DFT results

[PBEsol+SOC] UAl2 (uranium dialuminide) (Fd-3m): density of electronic states g(E) within roughly 0.2 eV on either side of the Fermi level = 1.829 states/eV per atom, maximum atom-resolved spin moment = 1.696 μ_B, max. abs. orbital moment on a single atom = 1.549 μ_B
[OFR2] HfZrSi2As2 (P4mm), on the lattice of HfZrGe2As2: density of electronic states g(E) within roughly 0.2 eV on either side of the Fermi level = 0.359 states/eV per atom
[DFT-HSE06] SrNbPS2 (P4/mmm): density of electronic states g(E) within roughly 0.2 eV on either side of the Fermi level = 0.219 states/eV per atom
[DFT-PBEsol] YZrGe (I4/mmm): density of electronic states g(E) within roughly 0.2 eV on either side of the Fermi level = 1.096 states/eV per atom
[DFT-PBEsol] MgLa2CoAg (P4/mmm): density of electronic states g(E) within roughly 0.2 eV on either side of the Fermi level = 0.651 states/eV per atom
[rev-vdW-DF2] Pd6Se (R-3m): density of electronic states g(E) within roughly 0.2 eV on either side of the Fermi level = 0.800 states/eV per atom
[r2SCAN+rVV10] WO2 (Fm-3m) (remark: doubtful): density of electronic states g(E) within roughly 0.2 eV on either side of the Fermi level = 1.539 states/eV per atom
[PBEsol+SOC] Ti4FeAu (P4/mmm): density of electronic states g(E) within roughly 0.2 eV on either side of the Fermi level = 0.651 states/eV per atom
[DFT-r2SCAN] hexagonal dipalladium silicide, biaxially strained by +1% in the (10-10) plane: density of electronic states g(E) within roughly 0.2 eV on either side of the Fermi level = 0.206 states/eV per atom, strain energy per atom = 1.166 meV atom⁻¹, mean in-plane stress σ_∥ (positive = tensile) = 1.329 GPa
[DFT-r2SCAN] Pd3In2Sn3 (R-3m): density of electronic states g(E) within roughly 0.2 eV on either side of the Fermi level = 0.343 states/eV per atom
[WC] TaFe2B4 (Immm): density of electronic states g(E) within roughly 0.2 eV on either side of the Fermi level = 0.566 states/eV per atom, spin polarization around the Fermi energy = -55.74 %, maximum atom-resolved spin moment = 0.931 μ_B
[DFT-PBEsol] HfPd7 (Fm-3m), pressurized to 6 GPa: density of electronic states g(E) within roughly 0.2 eV on either side of the Fermi level = 0.874 states/eV per atom
[DFT-r2SCAN] RhCd3Cu4 (I4/mmm), constrained to the RhAu3Cu4 lattice: density of electronic states g(E) within roughly 0.2 eV on either side of the Fermi level = 0.386 states/eV per atom
[DFT-r2SCAN] LaFePdSb2 (P4/nmm): density of electronic states g(E) within roughly 0.2 eV on either side of the Fermi level = 0.739 states/eV per atom
[AM05] L12 trinickel aluminide, biaxially strained by -2% in the (001) plane: density of electronic states g(E) within roughly 0.2 eV on either side of the Fermi level = 0.961 states/eV per atom, avg. Fermi velocity v_F = 2.308 10⁵ m/s, spin polarization around the Fermi energy = -33.07 %, maximum atom-resolved spin moment = 0.218 μ_B; vs experimental value: unstrained Ni3Al (cubic Cu3Au type (L1_2), Pm-3m): ordered moment = 0.075 μB (for Ni, magnetisation)
[DFT (LDA)] MoNi3 (Pmmm): density of electronic states g(E) within roughly 0.2 eV on either side of the Fermi level = 1.076 states/eV per atom, avg. Fermi velocity v_F = 2.789 10⁵ m/s
[SCAN] YAgSi (P-62m): density of electronic states g(E) within roughly 0.2 eV on either side of the Fermi level = 0.134 states/eV per atom
[r2SCAN+rVV10] AuRh7 (Fm-3m), -2.4% [110] uniaxial strain: density of electronic states g(E) within roughly 0.2 eV on either side of the Fermi level = 1.544 states/eV per atom, strain energy per atom = 9.923 meV atom⁻¹, uniaxial stress (tension positive) = -9.894 GPa
[DFT (LDA)] Mo2B (I4/mcm), on the lattice of Mn2B: density of electronic states g(E) within roughly 0.2 eV on either side of the Fermi level = 0.452 states/eV per atom
[DFT-PBEsol] Ti4VIn3 (I4/mmm), +3% uniaxial strain along [100]: density of electronic states g(E) within roughly 0.2 eV on either side of the Fermi level = 0.640 states/eV per atom, strain energy per atom = 4.836 meV atom⁻¹, uniaxial stress (tension positive) = 3.074 GPa
[DFT-PBEsol] CeZnPO (R-3m), -0.75% biaxial strain in the (10-10) plane: density of electronic states g(E) within roughly 0.2 eV on either side of the Fermi level = 1.373 states/eV per atom, spin polarization around the Fermi energy = 90.45 %, maximum atom-resolved spin moment = 0.836 μ_B, strain energy per atom = 1.318 meV atom⁻¹, mean in-plane stress σ_∥ (positive = tensile) = -1.491 GPa
[r2SCAN+SOC] InPd6Te (P4/mmm), +1% [110] uniaxial strain: density of electronic states g(E) within roughly 0.2 eV on either side of the Fermi level = 0.455 states/eV per atom, strain energy per atom = 0.612 meV atom⁻¹, uniaxial stress (tension positive) = 1.169 GPa
[DFT-r2SCAN] Ti2GaC MAX phase (P63/mmc), +1.5% biaxial strain in the (11-20) plane: density of electronic states g(E) within roughly 0.2 eV on either side of the Fermi level = 0.325 states/eV per atom, strain energy per atom = 6.133 meV atom⁻¹, mean in-plane stress σ_∥ (positive = tensile) = 4.861 GPa
[SCAN+rVV10] Sc2NbB6 (P6/mmm), shear strain of +1.8% between the [11-20] and [1-100] directions: density of electronic states g(E) within roughly 0.2 eV on either side of the Fermi level = 0.176 states/eV per atom, strain energy per atom = 2.555 meV atom⁻¹, shear stress τ = 4.804 GPa
[DFT-r2SCAN] FeIr8 (I4/mmm), biaxially strained by +2% in the (001) plane (remark: doubtful: the average over energy may be far from the value at the Fermi level itself, and can even change the other way): density of electronic states g(E) within roughly 0.2 eV on either side of the Fermi level = 0.904 states/eV per atom
[optPBE-vdW] CaMgGa2Al (I-4m2): density of electronic states g(E) within roughly 0.2 eV on either side of the Fermi level = 0.252 states/eV per atom
[DFT (LDA)] Ga4NP2As (Pmm2): density of electronic states g(E) within roughly 0.2 eV on either side of the Fermi level = 0.021 states/eV per atom
[rev-vdW-DF2] YSc2Pd3 (P4/mmm), pressurized to 5 GPa: density of electronic states g(E) within roughly 0.2 eV on either side of the Fermi level = 0.678 states/eV per atom
[DFT-r2SCAN] NbW (Amm2), +0.8% [001] uniaxial strain: density of electronic states g(E) within roughly 0.2 eV on either side of the Fermi level = 0.642 states/eV per atom, strain energy per atom = 0.367 meV atom⁻¹, uniaxial stress (tension positive) = 1.098 GPa
[mBEEF] MoAl4 (I4/m): density of electronic states g(E) within roughly 0.2 eV on either side of the Fermi level = 0.481 states/eV per atom
[vdW-DF2] La2Nb2C3 (C2/m): density of electronic states g(E) within roughly 0.2 eV on either side of the Fermi level = 0.756 states/eV per atom
[DFT-PBEsol] Hf4TiC5 (R-3m), constrained to the Ta4TiC5 lattice: density of electronic states g(E) within roughly 0.2 eV on either side of the Fermi level = 0.144 states/eV per atom